First-principles data

Compound	Symmetry	System	Theory	Remark	Result	lab value
Na2Si25C24H15I	No. 1	-	r2SCAN	-	crystal density 2.36 g/cc; decomposition energy (negative if stable) 42 meV per atom; E_coh per atom 5.30 eV per atom	-
Co2O3(4 0 -1) surface	No. 12	-	r2SCAN+U	-	surface energy 1.19 J/m2	-
Be3Se2Te	No. 119	-	r2SCAN+rVV10	-	calculated direct band gap 2.81 eV	-
Mg2Mo3O8	P63mc	ion: Cu, by: interstitial, directions: 1	HSE06 (on a learned potential's structures, which DFT didn't relax again where its forces were small, with any size correction from that potential's own relaxations, and in HSE06's lattice)	here with no correction for the supercell's size	HSE06 migration barrier of interstitial Cu along the lowest-energy path 0.61 eV	-
Nb3Pd7Te2	No. 115	-	r2SCAN	-	E_form -0.40 eV per atom	-
B6Co20Ta3	No. 225	-	r2SCAN	-	E_form -0.23 eV per atom	-
SnTe	No. 62	-	r2SCAN	-	V/N 33.0 Å³/atom	SnTe (Fm-3m): volume = 31.11 Å³/atom (diffraction)
BiCs3Se4	No. 62	-	r2SCAN+rVV10	-	crystal density 4.47 g/cc; decomposition energy (negative if stable) 88 meV per atom; E_coh per atom 2.92 eV per atom	-
Zr2GeAs	Cmcm	-	r2SCAN	-	net spin moment 0.00 Bohr magnetons per atom	-
ordered Ga0.5Al1.5GeSb0.5As1.5(11-20) surface	No. 160	-	r2SCAN	-	ionization potential (IP) 5.09 eV	-
ordered Mg0.5Hg0.25Zn0.25O	No. 31	-	HSE06	-	calculated direct band gap 2.23 eV; crystal density 6.01 g/cc; decomposition energy (negative if stable) 88 meV per atom	-
BaFeO4	No. 62	compare: mixture	LDA against the same mixture relaxed again	-	LDA decomposition energy (compound minus competing-phase mixture) -82 meV per atom	-
Rb2AgVSe4	Fddd	-	r2SCAN+rVV10	-	crystal density 4.43 g/cc; decomposition energy (negative if stable) 25 meV per atom; E_coh per atom 3.56 eV per atom	-
GeSr	No. 19	-	PBEsol	-	crystal density 4.82 g/cc; decomposition energy (negative if stable) 64 meV per atom	-
Ca6IrSr	No. 15	-	r2SCAN	-	shear modulus μ 10 GPa; Young's modulus 24 GPa	-
CrHgO4(1 0 0) surface	No. 62	-	r2SCAN	-	adsorption energy E_ads of NH3 on a surface metal or metalloid cation -0.75 eV	-
ordered Sr0.5Ca0.5HfO3	No. 31	substitutional fluorine on the oxygen site	the study of a defect in HSE06 (in r2SCAN+rVV10's lattice)	-	HSE06 dopant donor ionization energy E_C − E_D 0.04 eV; defect acceptor charge transition level (CTL) relative to E_V from the HSE06 hybrid functional 6.04 eV; distance of the deepest charge transition level from the closer band edge, calculated with HSE06 0.04 eV	-
B2Mn5Si(2 1 3) surface	No. 140	-	r2SCAN	-	surface energy 2.32 J/m2	-
Al3FeMn3Zn	No. 99	-	r2SCAN	-	crystal density 5.61 g/cc; decomposition energy (negative if stable) 30 meV per atom; E_coh per atom 3.56 eV per atom; electronic DOS g(E_F) 0.34 per eV per atom	-
NbPtAl	Cmcm	(101) surface	r2SCAN	-	E_vac − E_F 4.56 eV	-
AgBa2Te3Tl	No. 64	-	r2SCAN+rVV10	-	net spin moment 0.00 Bohr magnetons per atom	-
Pd2PtSr2(1 1 2) surface	No. 71	-	RPA, on RPBE's structures	-	E_ads(H) from the RPA -0.66 eV; CO adsorption energy (RPA) -1.57 eV; atomic hydrogen adsorption energy minus CO adsorption energy within the random-phase approximation (RPA) 0.91 eV	-
PtY2(0 0 1) surface	No. 62	-	r2SCAN	-	surface energy 1.03 J/m2	-
Cs2F4O3W	No. 9	-	HSE06	-	calculated E_gap 4.94 eV	-